Relaxed structures from a DFT study of Zn on C's site in Si2CN4 (Aea2)

They can include metastable forms and reference structures, such as a clean host or a free molecule. Learned potentials proposed many of the starting structures, and made any amorphous part.

A periodic cell (C11N48Si24Zn, charge +4), relaxed in DD-RSH-CAM with forces of up to 0.24 eV/Å left:
84
Lattice="10.9346 0 0 5.4673 -6.963 -7.2743 5.4673 6.963 -7.2743" pbc="T T T"
C 16.35 0.043 -14.283
N 12.718 1.191 -12.868
C 13.19 -0.04 -12.437
N 13.673 -1.004 -12.075
N 19.372 -1.149 -12.002
C 19.155 0.018 -11.917
N 18.956 1.188 -11.798
Si 7.685 -4.025 -9.672
Si 10.411 -2.769 -9.67
Si 16.9 2.762 -9.666
Si 11.401 2.862 -9.665
Si 8.701 4.171 -9.677
Si 13.109 -4.15 -9.62
Si 15.846 -2.826 -9.622
C 10.917 0.041 -9.565
N 11.059 1.226 -9.628
Si 14.135 4.16 -9.595
N 10.795 -1.14 -9.504
N 16.24 -1.212 -9.382
C 16.453 -0.039 -9.392
N 16.672 1.135 -9.355
N 17.095 -3.829 -8.871
N 11.606 -3.74 -8.894
N 14.355 -3.227 -8.888
N 8.897 -3.107 -8.894
N 12.893 3.201 -8.893
N 7.426 3.322 -8.859
N 15.631 3.664 -8.899
N 10.175 3.808 -8.894
Zn 6.962 5.559 -7.874
Si 8.852 -2.616 -7.267
Si 11.438 -4.122 -7.226
Si 6.09 -3.932 -7.186
Si 14.15 -2.855 -7.23
Si 12.988 2.72 -7.24
Si 7.691 2.837 -7.238
Si 15.662 3.891 -7.244
Si 10.383 4.207 -7.229
N 8.727 -0.963 -7.107
N 13.296 1.087 -7.07
N 11.031 -5.743 -6.995
N 13.873 -1.223 -6.972
C 13.581 -0.07 -7.041
C 8.331 0.142 -7.034
N 10.676 5.829 -6.971
N 7.942 1.263 -6.905
N 6.558 -5.771 -6.606
N 12.942 -3.794 -6.465
N 7.483 -3.292 -6.463
N 15.655 -3.286 -6.451
N 11.524 3.184 -6.466
N 14.235 3.627 -6.456
N 8.822 3.891 -6.484
N 5.888 4.867 -6.512
N 10.248 -3.147 -6.448
N 6.179 3.306 -6.425
Si 13.095 -4.172 -4.803
Si 7.563 -3.607 -4.836
Si 10.437 -2.769 -4.785
Si 4.82 -2.739 -4.82
Si 11.419 2.84 -4.789
Si 8.711 4.082 -4.798
Si 14.157 4.165 -4.817
N 5.143 -1.107 -4.653
C 5.406 0.052 -4.691
N 5.67 1.212 -4.704
Si 5.957 2.843 -4.729
N 10.769 -1.149 -4.496
C 10.923 0.035 -4.532
N 11.084 1.217 -4.496
N 11.595 -3.787 -4.035
N 6.112 -3.588 -4.036
N 8.902 -3.157 -4.003
N 3.354 -3.15 -4.049
N 7.456 3.287 -4.009
N 12.902 3.291 -4.033
N 4.705 3.742 -4.031
N 10.189 3.826 -4.039
N 2.687 1.262 -2.29
C 8.186 0.001 -2.152
C 2.779 0.105 -2.24
N 7.955 1.165 -2.215
N 8.431 -1.169 -2.051
N 2.75 -1.12 -2.018

A periodic cell (C11N48Si24Zn), relaxed in DD-RSH-CAM:
84
Lattice="10.9346 0 0 5.4673 -6.963 -7.2743 5.4673 6.963 -7.2743" pbc="T T T"
C 16.391 0.003 -14.342
Zn 10.874 -0.021 -13.598
N 19.517 -1.124 -12.001
N 13.918 -1.163 -11.871
C 13.657 -0.004 -11.921
C 19.151 0.015 -11.938
N 13.356 1.153 -11.946
N 18.836 1.159 -11.859
Si 7.672 -4.125 -9.692
Si 13.159 -4.149 -9.678
Si 10.42 -2.829 -9.69
Si 15.867 -2.809 -9.701
Si 11.439 2.828 -9.689
Si 16.926 2.811 -9.704
Si 14.187 4.134 -9.685
Si 8.699 4.152 -9.679
N 10.747 -1.179 -9.499
N 16.195 -1.171 -9.501
C 10.928 0 -9.505
C 16.4 0 -9.521
N 11.107 1.179 -9.487
N 16.605 1.171 -9.503
N 11.651 -3.761 -8.924
N 17.118 -3.702 -8.935
N 8.92 -3.212 -8.932
N 14.375 -3.19 -8.923
N 7.482 3.194 -8.925
N 12.939 3.214 -8.934
N 15.673 3.694 -8.936
N 10.208 3.764 -8.926
Si 11.469 -4.146 -7.26
Si 5.945 -4.018 -7.264
Si 8.733 -2.834 -7.268
Si 14.17 -2.78 -7.264
Si 7.692 2.776 -7.269
Si 13.12 2.831 -7.271
Si 15.916 4 -7.266
Si 10.384 4.151 -7.262
N 13.704 -1.17 -7.095
C 8.267 -0.019 -7.099
C 13.588 0.014 -7.094
N 8.173 1.167 -7.119
N 13.46 1.197 -7.054
N 11.121 -5.785 -7.044
N 8.37 -1.205 -7.042
N 10.725 5.792 -7.047
N 15.96 -5.368 -6.907
N 5.896 5.353 -6.906
N 7.485 -3.753 -6.518
N 12.974 -3.765 -6.501
N 10.232 -3.209 -6.505
N 15.708 -2.976 -6.493
N 6.152 2.956 -6.495
N 11.626 3.221 -6.506
N 14.376 3.738 -6.52
N 8.883 3.762 -6.502
Si 7.632 -4.138 -4.852
Si 14.239 4.146 -4.861
Si 13.115 -4.141 -4.836
Si 4.907 -2.778 -4.798
Si 10.38 -2.806 -4.841
Si 6.02 2.768 -4.797
Si 11.478 2.829 -4.841
Si 8.735 4.145 -4.838
N 10.678 -1.153 -4.636
C 10.935 0.012 -4.645
N 11.193 1.176 -4.618
C 5.465 -0.004 -4.473
N 5.216 -1.166 -4.447
N 5.714 1.157 -4.435
N 6.14 -3.745 -4.081
N 11.619 -3.735 -4.085
N 3.412 -3.222 -4.068
N 8.879 -3.218 -4.085
N 7.512 3.217 -4.067
N 12.976 3.259 -4.084
N 4.786 3.736 -4.081
N 10.234 3.75 -4.085
N 2.894 -1.167 -2.218
N 8.431 -1.18 -2.164
C 2.695 0.008 -2.23
C 8.235 -0.003 -2.21
N 2.5 1.186 -2.21
N 8.034 1.171 -2.22

A periodic cell (C11N48Si24Zn), relaxed in DD-RSH-CAM:
84
Lattice="10.9346 0 0 5.4673 -6.963 -7.2743 5.4673 6.963 -7.2743" pbc="T T T"
C 16.392 0.003 -14.342
Zn 10.846 -0.027 -13.59
N 19.517 -1.133 -12.019
C 19.164 0.011 -11.95
N 13.346 1.159 -11.97
N 13.895 -1.161 -11.879
C 13.644 0.001 -11.935
N 18.872 1.161 -11.874
Si 13.165 -4.153 -9.672
Si 7.671 -4.12 -9.684
Si 10.429 -2.831 -9.695
Si 15.864 -2.805 -9.699
Si 11.431 2.832 -9.695
Si 16.93 2.804 -9.703
Si 14.189 4.127 -9.68
Si 8.694 4.155 -9.672
N 10.751 -1.178 -9.509
N 16.174 -1.166 -9.512
C 10.928 0.001 -9.515
C 16.401 -0.001 -9.531
N 11.104 1.181 -9.502
N 16.628 1.164 -9.515
N 11.656 -3.762 -8.923
N 17.13 -3.663 -8.929
N 8.932 -3.219 -8.933
N 14.378 -3.191 -8.92
N 7.48 3.193 -8.922
N 12.927 3.222 -8.934
N 15.661 3.654 -8.931
N 10.203 3.765 -8.924
Si 11.481 -4.149 -7.259
Si 5.944 -3.938 -7.251
Si 8.753 -2.826 -7.271
Si 14.171 -2.769 -7.263
Si 7.691 2.766 -7.265
Si 13.101 2.825 -7.274
Si 15.917 3.919 -7.255
Si 10.375 4.153 -7.26
N 8.427 -1.193 -7.059
N 13.651 -1.176 -7.11
C 8.315 -0.01 -7.111
C 13.54 0.007 -7.109
N 8.221 1.174 -7.127
N 13.41 1.188 -7.071
N 11.133 -5.787 -7.043
N 16.042 -5.362 -7.012
N 5.815 5.349 -7.029
N 10.717 5.793 -7.046
N 12.987 -3.773 -6.5
N 7.491 -3.712 -6.51
N 10.243 -3.217 -6.5
N 15.704 -2.913 -6.485
N 6.157 2.898 -6.485
N 11.616 3.227 -6.5
N 14.371 3.698 -6.51
N 8.871 3.772 -6.5
Si 7.631 -4.125 -4.853
Si 14.238 4.131 -4.859
Si 13.121 -4.138 -4.835
Si 4.901 -2.754 -4.79
Si 10.386 -2.81 -4.837
Si 6.026 2.746 -4.788
Si 11.472 2.828 -4.836
Si 8.732 4.146 -4.835
N 10.692 -1.159 -4.628
C 10.935 0.009 -4.641
N 11.179 1.176 -4.616
N 5.216 -1.164 -4.368
C 5.463 -0.003 -4.399
N 5.71 1.158 -4.356
N 6.132 -3.746 -4.089
N 11.623 -3.743 -4.083
N 3.408 -3.214 -4.063
N 8.883 -3.22 -4.08
N 7.517 3.21 -4.063
N 12.974 3.253 -4.079
N 4.796 3.743 -4.09
N 10.232 3.754 -4.083
N 2.88 -1.164 -2.208
N 8.457 -1.182 -2.156
C 2.679 0.01 -2.216
C 8.251 -0.005 -2.201
N 2.476 1.187 -2.19
N 8.046 1.168 -2.208

A periodic cell (C11N48Si24Zn, net moment 2 μB), relaxed in HSE06:
84
Lattice="10.9346 0 0 5.4673 -6.963 -7.2743 5.4673 6.963 -7.2743" pbc="T T T"
C 16.39 0.004 -14.318
Zn 10.845 -0.03 -13.693
N 19.492 -1.143 -12.003
C 13.648 0.001 -11.906
C 19.161 0.013 -11.925
N 13.392 1.174 -11.938
N 13.867 -1.175 -11.84
N 18.888 1.174 -11.83
Si 13.162 -4.155 -9.684
Si 7.669 -4.116 -9.693
Si 10.429 -2.83 -9.707
Si 15.858 -2.806 -9.712
Si 11.431 2.831 -9.707
Si 16.937 2.804 -9.717
Si 14.191 4.125 -9.688
Si 8.697 4.158 -9.684
N 10.779 -1.189 -9.486
N 16.177 -1.175 -9.478
C 10.928 0.001 -9.498
C 16.402 -0.002 -9.505
N 11.075 1.192 -9.478
N 16.628 1.171 -9.487
N 8.921 -3.192 -8.95
N 12.937 3.198 -8.952
N 11.646 -3.781 -8.939
N 17.115 -3.685 -8.944
N 14.365 -3.177 -8.935
N 7.492 3.179 -8.937
N 15.675 3.67 -8.947
N 10.214 3.785 -8.941
Si 11.479 -4.148 -7.267
Si 5.935 -3.953 -7.261
Si 8.746 -2.827 -7.279
Si 14.168 -2.769 -7.272
Si 7.694 2.764 -7.275
Si 13.107 2.825 -7.283
Si 15.927 3.929 -7.266
Si 10.374 4.154 -7.269
N 13.604 -1.19 -7.091
C 8.313 -0.01 -7.091
C 13.54 0.005 -7.089
N 8.266 1.185 -7.109
N 5.868 5.346 -7.055
N 11.106 -5.775 -7.014
N 15.986 -5.358 -7.026
N 8.378 -1.204 -7.027
N 13.453 1.197 -7.042
N 10.74 5.783 -7.018
N 12.997 -3.796 -6.518
N 7.492 -3.745 -6.532
N 10.25 -3.191 -6.519
N 15.717 -2.885 -6.506
N 6.145 2.868 -6.504
N 11.609 3.206 -6.52
N 14.371 3.725 -6.533
N 8.86 3.792 -6.517
Si 7.632 -4.127 -4.864
Si 14.24 4.135 -4.873
Si 13.12 -4.14 -4.845
Si 4.901 -2.754 -4.801
Si 10.381 -2.807 -4.848
Si 6.026 2.743 -4.799
Si 11.478 2.832 -4.848
Si 8.731 4.148 -4.845
N 10.712 -1.167 -4.602
C 10.938 0.011 -4.619
N 11.164 1.189 -4.59
C 5.463 -0.004 -4.372
N 5.245 -1.178 -4.338
N 5.682 1.17 -4.321
N 6.122 -3.766 -4.111
N 11.613 -3.756 -4.104
N 3.399 -3.194 -4.082
N 8.869 -3.194 -4.097
N 7.527 3.187 -4.083
N 12.985 3.239 -4.095
N 4.806 3.76 -4.11
N 10.242 3.772 -4.103
N 2.863 -1.17 -2.194
C 2.682 0.014 -2.202
C 8.249 -0.009 -2.181
N 2.499 1.2 -2.168
N 8.061 1.173 -2.189
N 8.44 -1.194 -2.124

A periodic cell (C11N48Si24Zn, charge +1, net moment 1 μB), relaxed in HSE06 with forces of up to 0.17 eV/Å left:
84
Lattice="10.9346 0 0 5.4673 -6.963 -7.2743 5.4673 6.963 -7.2743" pbc="T T T"
C 16.388 0.001 -14.321
Zn 10.924 -0.018 -13.918
N 19.468 -1.15 -11.987
C 13.655 0.006 -11.897
C 19.15 0.006 -11.911
N 13.404 1.18 -11.931
N 13.88 -1.169 -11.824
N 18.863 1.165 -11.804
Si 13.148 -4.151 -9.685
Si 7.677 -4.114 -9.699
Si 10.429 -2.824 -9.707
Si 15.842 -2.826 -9.723
Si 11.426 2.826 -9.709
Si 16.951 2.819 -9.726
Si 14.184 4.126 -9.694
Si 8.703 4.16 -9.689
N 10.769 -1.186 -9.471
N 16.102 -1.162 -9.451
C 10.937 0.001 -9.484
C 16.373 0.002 -9.473
N 11.107 1.188 -9.458
N 16.654 1.168 -9.431
N 12.928 3.226 -8.952
N 11.648 -3.773 -8.932
N 17.133 -3.627 -8.943
N 8.928 -3.21 -8.948
N 14.372 -3.197 -8.924
N 7.486 3.188 -8.934
N 15.655 3.612 -8.947
N 10.207 3.777 -8.941
Si 11.477 -4.154 -7.261
Si 5.936 -3.923 -7.257
Si 8.748 -2.828 -7.279
Si 14.162 -2.765 -7.254
Si 7.7 2.762 -7.263
Si 13.104 2.833 -7.284
Si 15.923 3.899 -7.258
Si 10.375 4.152 -7.269
N 15.961 -5.333 -7.109
N 13.592 -1.186 -7.124
C 8.313 -0.012 -7.107
C 13.538 0.011 -7.116
N 8.272 1.184 -7.136
N 13.47 1.205 -7.076
N 5.901 5.309 -7.144
N 11.107 -5.779 -7.014
N 8.367 -1.206 -7.039
N 10.735 5.78 -7.027
N 12.996 -3.797 -6.511
N 7.492 -3.747 -6.531
N 10.251 -3.189 -6.521
N 15.715 -2.868 -6.497
N 6.148 2.855 -6.493
N 11.608 3.201 -6.521
N 14.371 3.727 -6.53
N 8.86 3.795 -6.514
Si 7.629 -4.129 -4.864
Si 10.378 -2.799 -4.857
Si 11.482 2.828 -4.852
Si 14.244 4.136 -4.867
Si 13.122 -4.152 -4.842
Si 4.905 -2.748 -4.792
Si 6.027 2.736 -4.785
Si 8.729 4.155 -4.846
N 10.701 -1.163 -4.589
C 10.934 0.014 -4.611
N 11.164 1.191 -4.579
N 5.244 -1.179 -4.301
C 5.468 -0.006 -4.341
N 5.694 1.167 -4.292
N 6.118 -3.777 -4.113
N 11.605 -3.756 -4.106
N 3.396 -3.191 -4.084
N 8.865 -3.185 -4.098
N 7.533 3.186 -4.08
N 12.992 3.227 -4.098
N 4.811 3.76 -4.108
N 10.245 3.774 -4.107
N 2.858 -1.17 -2.18
C 2.65 0.01 -2.184
C 8.291 -0.001 -2.166
N 8.045 1.17 -2.182
N 8.536 -1.179 -2.097
N 2.433 1.192 -2.14

A periodic cell (C11N48Si24Zn), relaxed in DD-RSH-CAM with forces of up to 0.22 eV/Å left:
84
Lattice="10.9346 0 0 5.4673 -6.963 -7.2743 5.4673 6.963 -7.2743" pbc="T T T"
C 16.391 0.004 -14.339
Zn 10.855 -0.025 -13.664
N 19.517 -1.132 -12.023
N 13.354 1.161 -11.967
N 13.887 -1.163 -11.877
C 13.642 0.001 -11.932
C 19.166 0.012 -11.949
N 18.87 1.162 -11.867
Si 13.165 -4.155 -9.671
Si 7.67 -4.115 -9.681
Si 10.431 -2.831 -9.695
Si 15.863 -2.802 -9.704
Si 11.429 2.832 -9.694
Si 16.932 2.803 -9.707
Si 14.19 4.123 -9.675
Si 8.693 4.158 -9.673
N 10.75 -1.178 -9.504
N 16.159 -1.163 -9.51
C 10.928 0.001 -9.51
C 16.4 0 -9.531
N 11.105 1.18 -9.495
N 16.641 1.162 -9.517
N 11.657 -3.762 -8.918
N 17.13 -3.652 -8.924
N 8.935 -3.218 -8.929
N 14.379 -3.193 -8.92
N 7.479 3.195 -8.921
N 12.925 3.221 -8.93
N 15.661 3.641 -8.926
N 10.2 3.765 -8.92
Si 11.484 -4.15 -7.253
Si 8.755 -2.824 -7.267
Si 14.172 -2.765 -7.263
Si 7.689 2.76 -7.265
Si 13.098 2.823 -7.268
Si 15.92 3.91 -7.251
Si 10.371 4.155 -7.256
Si 5.941 -3.931 -7.248
N 8.406 -1.196 -7.055
N 13.633 -1.178 -7.118
C 8.314 -0.012 -7.115
C 13.541 0.007 -7.112
N 8.24 1.174 -7.139
N 13.428 1.19 -7.069
N 11.134 -5.787 -7.04
N 16.023 -5.347 -7.031
N 5.834 5.332 -7.045
N 10.712 5.794 -7.044
N 12.991 -3.769 -6.5
N 7.489 -3.709 -6.512
N 10.246 -3.213 -6.501
N 15.706 -2.901 -6.484
N 6.155 2.882 -6.483
N 11.612 3.227 -6.501
N 14.373 3.691 -6.514
N 8.868 3.765 -6.501
Si 7.63 -4.126 -4.855
Si 14.242 4.134 -4.864
Si 13.119 -4.139 -4.835
Si 4.899 -2.754 -4.787
Si 10.38 -2.808 -4.837
Si 6.029 2.744 -4.785
Si 11.48 2.83 -4.835
Si 8.732 4.146 -4.837
N 10.679 -1.154 -4.629
C 10.935 0.011 -4.641
N 11.192 1.176 -4.616
N 5.217 -1.165 -4.361
C 5.463 -0.004 -4.392
N 5.709 1.158 -4.346
N 6.131 -3.747 -4.089
N 11.623 -3.735 -4.085
N 3.406 -3.215 -4.062
N 8.877 -3.217 -4.077
N 7.521 3.209 -4.062
N 12.981 3.256 -4.077
N 4.796 3.741 -4.09
N 10.231 3.749 -4.085
N 2.88 -1.161 -2.208
C 2.677 0.013 -2.215
C 8.254 -0.008 -2.196
N 2.47 1.19 -2.187
N 8.045 1.164 -2.206
N 8.467 -1.184 -2.146

A periodic cell (C11N48Si24Zn, charge -2), relaxed in r2SCAN with forces of up to 0.22 eV/Å left:
84
Lattice="10.9346 0 0 5.4673 -6.963 -7.2743 5.4673 6.963 -7.2743" pbc="T T T"
C 16.409 -0.047 -14.325
Zn 11.398 0.183 -13.869
C 19.1 -0.079 -11.884
N 19.005 1.126 -11.852
N 19.18 -1.279 -11.828
N 13.903 -1.171 -11.761
C 13.701 0.026 -11.648
N 13.513 1.202 -11.476
Si 14.126 4.02 -9.766
Si 13.109 -4.225 -9.729
Si 7.693 -4.106 -9.666
Si 15.848 -2.88 -9.676
Si 10.421 -2.833 -9.749
Si 11.399 2.807 -9.735
Si 16.87 2.788 -9.677
Si 8.679 4.152 -9.702
N 10.959 -1.232 -9.64
C 10.954 -0.025 -9.589
N 10.953 1.178 -9.492
N 16.154 -1.236 -9.396
C 16.395 -0.052 -9.425
N 16.651 1.124 -9.39
N 11.598 -3.842 -8.964
N 14.335 -3.285 -8.955
N 8.899 -3.07 -8.956
N 15.617 3.701 -8.96
N 17.108 -3.781 -8.908
N 12.895 3.113 -8.943
N 7.444 3.229 -8.946
N 10.181 3.76 -8.938
Si 11.435 -4.188 -7.284
Si 14.156 -2.915 -7.286
Si 8.851 -2.516 -7.298
N 9.1 -0.83 -7.335
Si 13.057 2.725 -7.281
Si 7.605 2.916 -7.262
Si 10.37 4.111 -7.264
Si 15.769 4.239 -7.274
Si 6.219 -3.801 -7.171
C 8.555 0.235 -7.169
N 13.635 -1.32 -7.083
C 13.502 -0.122 -7.104
N 13.343 1.07 -7.072
N 11.027 -5.809 -7.016
N 8.057 1.313 -6.964
N 10.862 5.714 -7.026
N 15.828 5.812 -6.974
N 12.965 -3.908 -6.53
N 10.258 -3.194 -6.538
N 15.663 -3.154 -6.525
N 11.537 3.083 -6.513
N 6.087 3.183 -6.549
N 14.285 3.61 -6.518
N 8.834 3.883 -6.512
N 6.749 -5.186 -6.381
N 7.482 -2.9 -6.427
Si 7.511 -4.238 -5.057
Si 5.974 2.812 -4.893
Si 14.157 4.074 -4.886
Si 13.097 -4.224 -4.84
Si 10.334 -2.924 -4.836
Si 4.859 -2.817 -4.842
Si 11.433 2.735 -4.825
Si 8.713 4.177 -4.815
N 5.094 -1.163 -4.573
C 10.904 -0.096 -4.566
C 5.397 0.001 -4.621
N 5.681 1.171 -4.599
N 10.741 -1.289 -4.528
N 11.071 1.103 -4.545
N 11.574 -3.89 -4.1
N 6.099 -3.719 -4.091
N 8.83 -3.316 -4.149
N 3.34 -3.202 -4.097
N 12.943 3.122 -4.081
N 7.48 3.183 -4.113
N 4.728 3.707 -4.115
N 10.222 3.715 -4.078
N 8.221 -1.296 -2.326
C 8.115 -0.101 -2.292
N 2.905 -1.162 -2.179
C 2.785 0.039 -2.19
N 7.986 1.104 -2.225
N 2.684 1.24 -2.149

A periodic cell (C11N48Si24Zn, charge +1, net moment 1 μB), relaxed in DD-RSH-CAM with forces of up to 0.14 eV/Å left:
84
Lattice="10.9346 0 0 5.4673 -6.963 -7.2743 5.4673 6.963 -7.2743" pbc="T T T"
C 16.407 -0.004 -14.334
Zn 11.494 0.327 -13.288
N 13.062 1.024 -12.142
N 19.44 -1.164 -11.975
C 13.613 -0.065 -11.958
C 19.157 0 -11.937
N 18.915 1.164 -11.868
N 13.998 -1.167 -11.846
Si 13.17 -4.16 -9.675
Si 7.676 -4.113 -9.682
Si 10.437 -2.826 -9.696
Si 15.868 -2.789 -9.708
Si 11.428 2.833 -9.694
Si 16.944 2.817 -9.699
Si 14.178 4.119 -9.691
Si 8.707 4.173 -9.681
N 16.119 -1.132 -9.551
N 10.79 -1.179 -9.515
C 10.936 0.004 -9.515
C 16.364 0.029 -9.521
N 11.089 1.187 -9.507
N 16.591 1.197 -9.46
N 11.659 -3.77 -8.932
N 17.149 -3.612 -8.944
N 8.939 -3.207 -8.941
N 14.386 -3.2 -8.926
N 7.491 3.215 -8.92
N 12.936 3.201 -8.934
N 15.695 3.738 -8.924
N 10.213 3.78 -8.926
Si 11.483 -4.157 -7.266
Si 5.94 -3.956 -7.292
Si 8.756 -2.822 -7.276
Si 14.17 -2.787 -7.267
Si 7.706 2.777 -7.276
Si 13.087 2.798 -7.274
Si 10.395 4.155 -7.259
N 16.119 -5.454 -7.159
Si 15.847 3.91 -7.248
N 8.427 -1.186 -7.063
N 13.683 -1.185 -7.102
C 8.282 -0.008 -7.094
C 13.566 -0.005 -7.1
N 8.15 1.176 -7.084
N 13.438 1.179 -7.061
N 11.13 -5.792 -7.043
N 10.738 5.785 -7.025
N 5.5 5.515 -6.701
N 12.983 -3.78 -6.502
N 7.487 -3.715 -6.521
N 10.243 -3.227 -6.507
N 15.699 -2.972 -6.492
N 6.178 3.045 -6.5
N 11.608 3.192 -6.501
N 14.346 3.703 -6.503
N 8.878 3.787 -6.505
Si 7.606 -4.139 -4.874
Si 13.133 -4.147 -4.836
Si 4.899 -2.753 -4.806
Si 10.384 -2.848 -4.842
Si 6.028 2.78 -4.801
Si 11.484 2.778 -4.836
Si 8.773 4.091 -4.832
Si 14.212 4.129 -4.839
N 10.632 -1.194 -4.603
C 10.904 -0.032 -4.632
N 11.17 1.131 -4.623
C 5.47 0.008 -4.487
N 5.713 1.172 -4.491
N 5.227 -1.153 -4.42
N 6.128 -3.751 -4.095
N 11.632 -3.754 -4.082
N 8.895 -3.335 -4.07
N 3.41 -3.197 -4.067
N 7.519 3.225 -4.068
N 12.985 3.198 -4.085
N 10.254 3.723 -4.083
N 4.796 3.761 -4.1
C 8.225 -0.018 -2.253
N 2.865 -1.158 -2.166
N 8.414 -1.198 -2.236
C 2.676 0.021 -2.187
N 8.028 1.156 -2.245
N 2.468 1.196 -2.143

A periodic cell (C11N48Si24Zn, charge +1, atomic moments summing to 0.6 μB), relaxed in r2SCAN with forces of up to 0.12 eV/Å left:
84
Lattice="10.9346 0 0 5.4673 -6.963 -7.2743 5.4673 6.963 -7.2743" pbc="T T T"
C 16.394 0.065 -14.259
N 19.415 -1.094 -12.041
C 19.233 0.094 -11.943
N 13.89 -1.151 -11.78
C 13.657 0.032 -11.82
N 13.426 1.215 -11.814
N 19.067 1.282 -11.797
Si 13.12 -4.152 -9.673
Si 7.711 -4.05 -9.74
Si 15.886 -2.871 -9.684
Si 10.407 -2.751 -9.675
Si 16.936 2.767 -9.709
Si 11.383 2.88 -9.684
Si 14.146 4.14 -9.691
Si 8.68 4.253 -9.671
N 10.791 -1.121 -9.466
C 10.851 0.084 -9.451
N 16.284 -1.249 -9.406
C 16.457 -0.057 -9.438
N 16.641 1.138 -9.404
N 10.902 1.289 -9.374
N 17.127 -3.846 -8.964
N 15.66 3.684 -8.972
N 11.618 -3.728 -8.926
N 14.379 -3.243 -8.934
N 8.887 -3.105 -8.922
N 7.5 3.216 -8.946
N 12.916 3.181 -8.949
N 10.213 3.939 -8.942
Zn 6.731 6.327 -7.545
N 5.838 -5.972 -7.379
Si 6.042 -4.281 -7.285
Si 14.235 -2.873 -7.265
Si 13.042 2.752 -7.29
Si 7.743 2.856 -7.288
Si 15.73 3.995 -7.323
Si 11.443 -4.078 -7.248
Si 8.711 -2.774 -7.239
Si 10.403 4.229 -7.248
C 13.678 -0.05 -7.063
N 13.39 1.123 -7.06
N 11.02 -5.698 -6.995
N 13.98 -1.215 -7.013
N 8.336 -1.137 -6.991
C 8.164 0.049 -6.999
N 7.98 1.246 -6.941
N 10.822 5.825 -6.914
N 7.512 -3.758 -6.497
N 12.963 -3.753 -6.503
N 15.719 -3.327 -6.506
N 10.239 -3.093 -6.499
N 11.559 3.169 -6.531
N 6.22 3.322 -6.485
N 14.283 3.705 -6.531
N 8.875 3.877 -6.509
N 5.942 4.938 -6.528
Si 4.927 -2.801 -4.871
Si 14.207 4.21 -4.876
Si 7.635 -4.113 -4.825
Si 13.138 -4.082 -4.826
Si 10.383 -2.78 -4.814
C 5.471 0.03 -4.759
N 5.585 1.233 -4.793
Si 11.462 2.844 -4.844
Si 5.987 2.857 -4.781
Si 8.727 4.183 -4.809
N 5.354 -1.166 -4.699
C 10.98 0.018 -4.551
N 10.764 -1.168 -4.483
N 11.22 1.2 -4.545
N 11.601 -3.784 -4.092
N 6.117 -3.748 -4.077
N 8.852 -3.14 -4.09
N 3.38 -3.023 -4.084
N 7.502 3.207 -4.071
N 12.956 3.319 -4.111
N 4.745 3.788 -4.062
N 10.228 3.764 -4.086
N 2.808 1.271 -2.431
C 2.771 0.098 -2.236
N 7.903 1.15 -2.201
C 8.179 -0.02 -2.137
N 8.448 -1.195 -2.019
N 2.649 -1.097 -1.894
